DFT (PBEsol) predicts that SrYIr4C4 (strontium yttrium iridium carbide) (F222) (at 4 GPa) has a volume of 13.8 Å3/atom.
DFT (PBEsol) gives BaFeO3 (barium iron oxide) (Pm-3m) (spins alternating (001) planes) a volume of 11.8 Å3/atom. Experiment gives BaFeO3 (R3m) a volume of 13.08 Å³/atom (293 K, diffraction).
MACE-MPA-0+D3(BJ) (machine-learned potential) gives trigonal selenium (P3221) (+1% biaxial strain in the (0001) plane) (remark: doubtful: it relaxed to a cell whose proportions differ from the given one's by over 8%) a volume of 29.1 Å3/atom. Experiment gives unstrained Se (P3221) a volume of 27.10 Å³/atom (diffraction).
PBE+D3(BJ) gives WMoTe4 (tungsten molybdenum telluride) (Cm) (at 2 GPa) a volume of 23.5 Å3/atom.
MACE-MPA-0 (machine-learned potential) gives GeRu4Si (P-6m2) a volume of 13.7 Å3/atom.
DFT (PBEsol) predicts that Pt2GeSi (Pmc21) has a volume of 15.8 Å3/atom.
DFT (r2SCAN) gives strontium disilicide (SrSi2) (P4132) (+2.25% biaxial strain in the (001) plane) a volume of 23.8 Å3/atom. In the lab, unstrained SrSi2 (P4132) shows a volume of 23.26 Å³/atom (diffraction).
SevenNet-0+D3(BJ) (machine-learned potential) predicts that SrSnHf2O6 (strontium tin hafnium oxide) (P4/mmm) (at 4 GPa) has a volume of 13.7 Å3/atom.
DFT (PBEsol) predicts that Ge3Si (P-6m2) (+2% uniaxial strain along [0001]) has a volume of 22.5 Å3/atom.
PET-OMat-S (machine-learned potential) predicts that HfNbC2 (Fmmm) has a volume of 11.9 Å3/atom.
DFT (PBEsol) predicts that BaSrZr2O6 (Amm2) (+2% biaxial strain in the (001) plane) has a volume of 14.8 Å3/atom.
DFT (PBEsol) gives NdOBr (Cmme) (+0.75% uniaxial strain along [100]) a volume of 19.7 Å3/atom. As measured, unstrained NdOBr (P4/nmm) has a volume of 20.49 Å³/atom (diffraction).